Computed values

DFT-HSE06 predicts that LiLaS2 in Cmmm has a cell volume per atom of 23.9 A^3/atom.
r²SCAN+rVV10 gives Tl2PtS2 in Immm a cell volume per atom of 23.9 A^3/atom.
DFT-r2SCAN predicts that YCo2Ru2B4 in Pmmn has a cell volume per atom of 10.7 A^3/atom.
r²SCAN+rVV10 gives NaLiB2O4 in P21/c a cell volume per atom of 9.6 A^3/atom.
DFT-r2SCAN gives double perovskite Ba2YReO6 a cell volume per atom of 14.7 A^3/atom. Measurements on Ba2YReO6 (P21/c) find a volume of 14.68 Å³/atom (diffraction).
HSEsol predicts that Zr3Te2S2Cl4 in P2 has a cell volume per atom of 28.3 A^3/atom.
DFT-r2SCAN predicts that MnNb4N5 in Cm has a cell volume per atom of 10.6 A^3/atom.
DFT-r2SCAN gives Ni2Al2Si in P-3m1 a cell volume per atom of 12.9 A^3/atom.
DFT-r2SCAN predicts that YRuCdH6 in F-43m has a cell volume per atom of 9.4 A^3/atom.
DFT-PBE predicts that TbZr3NbGa3 in C2/m has a cell volume per atom of 20.2 A^3/atom.
HSEsol gives tetragonal BiOBr in P4/nmm a cell volume per atom of 21.0 A^3/atom. As measured, it has a volume of 20.64 Å³/atom (diffraction).
r²SCAN+rVV10 predicts that ThCl2F2 in I4/m has a cell volume per atom of 22.7 A^3/atom.
r²SCAN+rVV10 predicts that Cs3PS4 in I-43m has a cell volume per atom of 34.6 A^3/atom.
DFT-PBE gives SrPtSi3 in I4mm a cell volume per atom of 18.8 A^3/atom.
DFT-PBE predicts that TaP in P-6m2 has a cell volume per atom of 15.9 A^3/atom.
r²SCAN+D3 gives BaLaO2Br in Cmcm a cell volume per atom of 24.1 A^3/atom.
r²SCAN+U predicts that TlCoF6 in P-1 has a cell volume per atom of 13.5 A^3/atom.
DFT-r2SCAN predicts that antifluorite Li2Se has a cell volume per atom of 17.9 A^3/atom. Measurements on it find a volume of 18.05 Å³/atom (diffraction).
DFT-r2SCAN predicts that OsAsTe in Fdd2 has a cell volume per atom of 20.1 A^3/atom.
DFT-PBE predicts that FeHf(BO3)2 in R-3 has a cell volume per atom of 10.3 A^3/atom.
DFT-r2SCAN gives WRu2B in C2/m a cell volume per atom of 12.1 A^3/atom.
r²SCAN+U predicts that NaCoF4 in P1 has a cell volume per atom of 12.7 A^3/atom.
DFT-r2SCAN predicts that PrAcI6 in P-6 has a cell volume per atom of 41.7 A^3/atom.
r²SCAN+D4 gives IrTeCl in P21/m a cell volume per atom of 24.1 A^3/atom.
r²SCAN+rVV10 predicts that NaTl3(SeO3)2 in P-3m1 has a cell volume per atom of 18.2 A^3/atom.
DFT-r2SCAN predicts that LuScCo2Si4 in Amm2 has a cell volume per atom of 14.2 A^3/atom.
r²SCAN+rVV10 predicts that CaICl in P21/c has a cell volume per atom of 35.4 A^3/atom.
r²SCAN+rVV10 gives Na4Sr2SnAs4 in P63cm a cell volume per atom of 27.9 A^3/atom.
r²SCAN+rVV10 gives Si2H3O(OH)Cl2 in P1 a cell volume per atom of 15.2 A^3/atom.
r²SCAN+rVV10 predicts that CaHI in P4/nmm has a cell volume per atom of 23.5 A^3/atom. In the lab, it shows a volume of 24.70 Å³/atom (diffraction).
r²SCAN+U gives Cu2CrF9 in C2/c a cell volume per atom of 11.0 A^3/atom.
DFT-PBEsol predicts that Cd3Fe(SO4)4 in Pm has a cell volume per atom of 12.0 A^3/atom.